(001)-oriented Ni2Fe surface (P2/m), thickness t = 12.1 Å
functional: DFT-r2SCAN
remark: doubtful: it includes the strain energy of another functional's geometry
γ_surf: 2.30 J/m^2

CaSiGe (P3m1)
functional: PET-OMat-S (machine-learned potential)
mean atomic volume: 22.5 Å^3/atom

LuGa3, (111) film, about 10 Å thick, with Tl for the outermost Ga
functional: PBE+D3(BJ)
WF: 3.98 eV

GaTlZnO4 (R3m)
functional: DFT-PBEsol
hole effective mass m_h* harmonically averaged over directions: 0.582 mₑ

Bi2CuKO6 (R32)
functional: DFT-PBEsol
net spin moment: 0.00 Bohr magnetons per atom

GaAl2Li3O6 (C2/m)
functional: DFT-PBEsol
mean atomic volume: 8.3 Å^3/atom

MgCu4Sn (F-43m), neutral N interstitial, 24-atom cell, from the pure elements
functional: DFT-PBEsol
formation energy: 2.05 eV

GeC (Imm2)
functional: rev-vdW-DF2
unit-cell edge length a: 2.715 Å
lattice parameter b: 3.170 Å
lattice constant c: 19.80 Å
density ρ: 4.948 g/cm³
mean nearest-neighbor separation: 1.852 Å
average interlayer spacing: 9.902 Å

Si2GeP3, sheet
functional: DFT (LDA)
remark: doubtful: the result may have an error that comes from the set-up or the analysis
EA: 4.29 eV

(100)-oriented SnCu2Au surface (Ama2), thickness t = 8.7 Å
functional: DFT-PBEsol
density of states within about 0.2 eV of the Fermi energy: 0.260 states/eV per atom

Sn2Pt3PdTi4Si2 (Cmm2)
functional: rSCAN
ΔE_f: -0.88 eV/atom

Ca4PSbO (I4mm), (100) surface, 9.1 Å film
functional: HSE06@PBE
ionization potential (IP): 2.87 eV

Al4N3P (P3m1)
functional: SCAN
density of states within about 0.4 eV of the Fermi energy: 0.050 states/eV per atom

TiSb2 (I4/mcm), (101) surface, 6.5 Å film
functional: PET-OMAD-S (machine-learned potential)
γ_surf: 1.00 J/m^2

(010)-oriented Ge2BiSbTe5 surface (Cm), thickness t = 12.1 Å
functional: DFT-PBEsol
mean nearest-neighbor separation: 2.804 Å
slab thickness between the outermost nuclei: 9.804 Å
closest atom–atom distance: 2.743 Å

Au10SrRb (P6/mmm)
functional: SCAN
remark: doubtful: it includes the strain energy of another functional's geometry
ΔE_f: -0.38 eV/atom

tetragonal SrZrO3 (I4/mcm)
functional: DFT-r2SCAN
mean atomic volume: 14.0 Å^3/atom
observed: SrZrO3 (Pnma): volume = 13.79 Å³/atom (diffraction)

Ge5C (I-4m2), Al_C, on 1 of 5 sublattice sites
functional: DFT-PBEsol
substitutional energy: -2.90 eV

MgTe, (001) surface slab, t ≈ 12 Å, outermost Te atoms replaced with S
functional: HSE06@PBE
computed bandgap energy: 1.80 eV

(110)-oriented W3V2 surface (C2/m), thickness t = 8.2 Å
functional: PET-OMat-S (machine-learned potential)
γ_surf: 3.16 J/m^2

HfZr2Se6 (R-3), sheet, 4 layers
functional: DFT (LDA)
EA: 5.45 eV

(110)-oriented ordered Sn0.5Si0.5O2 surface (C2221), thickness t = 15.3 Å
functional: DFT-PBEsol
mean nearest-neighbor separation: 1.692 Å
slab thickness between the outermost nuclei: 13.25 Å
closest atom–atom distance: 1.605 Å

BiSb3Te3Se3, two-dimensional structure
functional: DFT-PBEsol
ΔE_f: -0.18 eV/atom

(100)-oriented TiSi surface (Cmmm), thickness t = 14.5 Å
functional: BLYP
WF: 3.16 eV